DFT results

SrEu3O4 (Pm-3m) (on the lattice of BaEu3O4) was studied in MACE-MPA-0 (machine-learned potential), where its bulk modulus equals 58 GPa.
CdFe2B2O7 (R-3c) was studied in PBE+U, where its largest spin moment on one atom equals 4.210 μB.
Within HSE06@PBE, In2GaAl3N6 (P31m) is found to have a theoretical band gap of 2.5 eV.
When MgZn2O3 (alloy, P63mc) is measured, the band gap is 3.99 eV (film, optical transmission). MgZn2O3 (P3m1) was studied in PBE+D3, where its theoretical smallest direct gap equals 1.253 eV.
Within LDA, GaAl2AsSb2 (P3m1) (-0.75% biaxial strain in the (0001) plane) is found to have a lowest optical phonon at the zone centre (negative if imaginary) of 45.39 cm⁻¹.
γ-TiH (P4_2/mmc) (+3% biaxial strain in the (001) plane, other dimensions held) was studied in r²SCAN, where its density of states within about 0.2 eV of the Fermi level equals 0.518 states/eV per atom and its mean Fermi velocity equals 2.687 10⁵ m/s.
When InN (P63mc) is measured, the Knoop hardness is 1140 kgf/mm² (wurtzite) and the Debye temperature is 660 K (298 K). When InN (P63mc) is measured, the C44 is 55 GPa (film, grazing-incidence inelastic x-ray scattering). InN was studied in r2SCAN+rVV10, where its elastic constant C44 equals 49.79 GPa, its Poisson's ratio (Hill average) equals 0.327, its Vickers hardness (empirical estimate) equals 8.396 GPa, its longitudinal speed of sound in a polycrystal equals 5.605 km/s, its transverse speed of sound in a polycrystal equals 2.841 km/s and its elastic Debye temperature equals 380.0 K.
SiSn (Imm2) (+2.4% biaxial strain in the (001) plane, other dimensions held) was studied in GGA-PBEsol, where its theoretical band gap equals 0.0 eV.
Na4Mn4PAs3 (P4mm) was studied in r²SCAN, where its theoretical band gap equals 0.7 eV.
Within GGA-PBEsol, a sheet of WMoO6 (-1% biaxial strain in its plane) (remark: doubtful) is found to have a work function of 8.4 eV.
Within LDA, Si5C4Ge (Cm) is found to have a density of states within about 0.2 eV of the Fermi level of 0.113 states/eV per atom.
Within GGA-PBEsol, MgHgZnTe3 (Imm2) is found to have a mean electron mass of 0.07 m_e.
Experiment gives MnBi (P63/mmc) a saturation moment per atom of 1.9 μB (low-temperature phase (LTP), low temperature, approximate, magnetometer). MnBi (P6_3/mmc) was studied in AM05, where its net moment equals 1.7 μB/atom.
Pd4ZnPb (P-6m2) was studied in GGA-PBE, where its volume equals 17 Å³/atom.
As measured, Ag (Fm-3m) has a volume of 17.05 Å³/atom (293 K, diffraction). Ag (Im-3m) was studied in SCC-DFTB (tight binding), where its volume equals 19 Å³/atom.
W2NbCN2 (Pm) was studied in GGA-PBEsol, where its density of states within about 0.4 eV of the Fermi level equals 0.376 states/eV per atom.